Ga2InAlSb4 (P3m1)
functional: PBEsol
lowest ω_opt(Γ) (< 0 if imaginary): 28.87 1/cm

Li2NbTaO6 (R-3)
functional: WC
hole conductivity effective mass (directional harmonic mean): 1.747 m_e

Sc2GaN3 (Immm)
functional: PBE
volume: 11 Å3/atom

Ga7AlN6Sb2 (Pm)
functional: PBEsol
volumetric mass density: 5.765 g cm⁻³
mean nearest-neighbour (NN) spacing: 2.006 angstrom
lattice parameter a: 8.441 angstrom
b lattice parameter: 3.344 angstrom
c-axis lattice parameter: 8.804 angstrom
interaxial angle β in the conventional cell: 102.5 degrees

In2Ga2Al3P7 (I-4m2), -3% [001] uniaxial strain
functional: PBEsol
lattice parameter a: 3.982 angstrom
c-axis lattice parameter: 37.87 angstrom
volumetric mass density: 3.688 g cm⁻³
mean nearest-neighbour (NN) spacing: 2.387 angstrom
minimum first-shell coordination distance d_min of P: 2.363 angstrom
maximum distance from P to its first-shell neighbors: 2.507 angstrom

CoPdNi2Ge4 (Pm), +1.5% uniaxial strain along [100]
functional: optB86b-vdW
density of states N(E) averaged over approximately E_F ± 0.2 eV: 0.306 states/eV per atom

zirconium dioxide (P4_2/nmc), +1% [110] uniaxial strain
functional: rigid-ion Morse (force field)
remark: doubtful
elastic strain energy: 2.153 meV atom⁻¹
stress along the uniaxial loading direction (positive for tension): 6.249 GPa

BiCoO2F2 (C2/c)
functional: r2SCAN
calculated k-mesh bandgap (can be wider than the actual bandgap, values under 0.1 eV given as 0): 1.09 eV

Hf2As2S (P-3m1)
functional: PBE
remark: doubtful: the gap is so narrow that the bands may be inverted
electron band mass: 0.33 m_e

scandium monotelluride (P6_3/mmc), +2% [0001] uniaxial strain
functional: r2SCAN
mean strain normal to the load axis: -0.779 %

CdSn3O4 (P4mm)
functional: rev-vdW-DF2
calculated energy gap: 0.4 eV

Tl2OsBr6 (Fm-3m)
functional: LDA
magnetization M: 0.2 Bohr magnetons per atom

sodium thioantimonate (I-43m)
functional: PBE
calculated minimum vertical band gap: 2.023 eV

InGaP2 (P3m1)
functional: GW (G0W0@PBE)
calculated minimum vertical band gap: 1.391 eV
measured: InGaP2 (alloy, F-43m): band gap = 1.9 eV (295 K)

zirconium disulfide (P-3m1), -1.5% (0001) biaxial strain, out-of-plane dimension fixed
functional: PBE+D3(BJ)
remark: without LO-TO splitting
highest phonon wavenumber at q = 0 (without LO–TO splitting): 336 1/cm
measured: unstrained ZrS2 (1T trigonal, P-3m1): highest zone-centre phonon = 334 cm⁻¹ (300 K, micro-Raman spectroscopy)

SnSeTe, two-dimensional (2D) nanosheet, biaxial in-plane strain ε = +3.6%
functional: PBEsol
remark: doubtful
elastic strain energy: 21.35 meV atom⁻¹